| crystal | symmetry | case | functional | remark | result | experimental value |
|---|---|---|---|---|---|---|
| Ti4CoNi3Si4 | Pm | -1.5% [010] uniaxial strain | PET-OMat-S (machine-learned potential) | - | cell volume per atom 13.1 Å³/atom | - |
| Hf4Fe2IrRh | P4/mmm | - | PET-OMat-S (machine-learned potential) | - | Hill-averaged shear modulus GH 56.91 GPa; Young's modulus E in the Hill approximation 153.7 GPa; C11 249.8 GPa; C12 128.3 GPa; C13 136.8 GPa; C33 241.4 GPa | - |
| Mo2WCo3AlGe2 | Pm | - | r2SCAN | - | formation energy from the elements 0.05 eV per atom | - |
| Hf3Zr3PtPd | R3 | - | PET-OMat-S (machine-learned potential) | - | Hill-averaged shear modulus GH 30.27 GPa; Young's modulus E in the Hill approximation 83.82 GPa; C11 159.4 GPa; C12 92.98 GPa; C13 109.8 GPa; C33 144.9 GPa | - |
| Mg3La4Ag | P4/mmm | - | PBEsol | - | DOS within ~0.2 eV of EF 1.003 states/eV per atom | - |
| ZrV3Rh12 | Im-3m | - | PET-MAD-S 1.6 (machine-learned potential) | - | polycrystalline longitudinal sound velocity 6.065 km s⁻¹; transverse acoustic velocity vT in polycrystalline form 3.455 km s⁻¹; Debye temperature from elastic constants 476.0 K | - |
| Cd2Sn2STe3 | P4/mmm | - | PET-OMAD-S (machine-learned potential) | - | Hill-averaged shear modulus GH 21.92 GPa; Young's modulus E in the Hill approximation 57.32 GPa; C11 86.44 GPa; C12 50.46 GPa; C13 23.32 GPa; C33 83.76 GPa | - |
| C12H16CdN2O8 | C2/m | at 6 GPa | rVV10 | - | cell volume per atom 8.0 Å³/atom | C12H16CdN2O8 (C2/m) at ambient pressure: volume = 9.86 Å³/atom (293 K, diffraction) |
| Zn2SiO4-V | Imma | -3.6% biaxial strain in the (100) plane | r2SCAN | - | cell volume per atom 9.5 Å³/atom | unstrained Zn2SiO4 (Imma): volume = 9.90 Å³/atom (diffraction) |
| tetragonal barium metatitanate | P4mm | - | r2SCAN | - | relative energy vs. the Amm2 polymorph 1.57 meV atom⁻¹ | - |
| W3TaS2Se4Te2 | P3m1 | P3m1 ordering, 4% unlike pairs | MACE-MPA-0 (machine-learned potential) | doubtful: it includes the strain energy of another functional's geometry | relative energy taking the P3m1 atomic ordering with 0% unlike-species pairs as zero -1.516 meV atom⁻¹ | - |
| Ruddlesden–Popper Sr3V2O7 | - | at 3 GPa | CHGNet 0.3.0 (machine-learned potential) | - | cell volume per atom 12.7 Å³/atom | - |
| zincite (zinc monoxide) | - | - | SCAN+rVV10 | - | hole eff. mass (directional harmonic avg.) 0.545 mₑ | hole mass = 0.59 m_e (overall value) |
| Zr3TiSb2As2 | P-6m2 | - | PBEsol | - | calculated band gap Eg 0.00 eV | - |
| V2WCr2 | R-3m | - | r2SCAN | - | ρ_calc 9.980 g/cm3; average nearest-neighbor distance ⟨dNN⟩ 2.546 Å; length of lattice vector a 4.168 Å; lattice parameter c 12.93 Å; Cr-site bond length averaged over the 8 nearest neighbours 2.559 Å | - |
| BaHgZn2 | R3m | - | HSE06 | - | formation energy from the elements -0.25 eV per atom | - |
| TaRh2 | Cmcm | - | PBEsol | - | cell volume per atom 14.8 Å³/atom | - |
| PbBi2O6 | P-31m | at 7.5 GPa | PBEsol | - | length of lattice vector a 5.579 Å; lattice parameter c 4.887 Å; ρ_calc 9.092 g/cm3; average nearest-neighbor distance ⟨dNN⟩ 2.147 Å; Bi-site bond length averaged over the 6 nearest neighbours 2.112 Å | - |
| CaAu2GeS2Se2 | C2 | +2.4% biaxial strain in the (100) plane | HSE06+D3 | - | length of lattice vector a 10.61 Å; cell length b 7.254 Å; lattice parameter c 6.598 Å; ρ_calc 5.936 g/cm3; average nearest-neighbor distance ⟨dNN⟩ 2.383 Å; shortest bond length from Au to its first coordination sphere 2.325 Å | - |
| CuAl2O4 | Fd-3m | at 3 GPa | PBEsol+DMFT | - | maximum long-time d-shell magnetic moment in the paramagnetic phase 0.944 μB; maximum equal-time d-shell moment 0.974 μB | - |
| AlBNSb | P3m1 | at 2 GPa | rev-vdW-DF2 | - | DOS within ~0.4 eV of EF 0.157 states/eV per atom | - |
| Pt2Zn | P63/mmc | - | PET-OMat-S (machine-learned potential) | - | cell volume per atom 15.1 Å³/atom | - |
| In4NPSb2 | P3m1 | - | TASK | - | DOS within ~0.2 eV of EF 0.115 states/eV per atom | - |
| Ag3Ge | Pm-3m | - | r2SCAN | - | cell volume per atom 17.4 Å³/atom | - |
| SnCd4Te5 | R3m | - | PBEsol | - | formation energy from the elements -0.28 eV per atom | - |
| MgPd5Sn | P4/mmm | - | LDA | - | reflectance R at λ = 589 nm 62.34 %; index of refraction at 589 nm 2.756; extinction coefficient k at 589 nm 3.894; index of refraction at 193 nm 1.129; extinction coefficient k at 193 nm 1.508 | - |
| bismuthyl fluoride | R-3m | strained +1.5% in shear between [1-100] and [0001] | r2SCAN+D3(BJ) | - | strain energy Es 0.364 meV atom⁻¹; τ 0.515 GPa | - |
| FePt2Co | Pmmm | - | rVV10 | - | cell volume per atom 14.1 Å³/atom | - |
| Li2Ba7Pb2P12O40 | P-1 | - | HSE06 | - | calculated band gap Eg 6.08 eV | - |
| C5H5Cl3Ti | P2_1/m | at 0.5 GPa | optB88-vdW | - | calculated direct gap Eg,dir 2.475 eV | - |
| CaZnO2 | Pmmn | -1.2% equibiaxial strain in (001) | PET-OMAD-S (machine-learned potential) | - | strain energy Es 2.924 meV atom⁻¹; avg. in-plane stress (+ = tension) -3.440 GPa | - |
| SrPt2Zn3 | Cmcm | - | PET-OMat-S (machine-learned potential) | - | formation energy from the elements -0.62 eV per atom | - |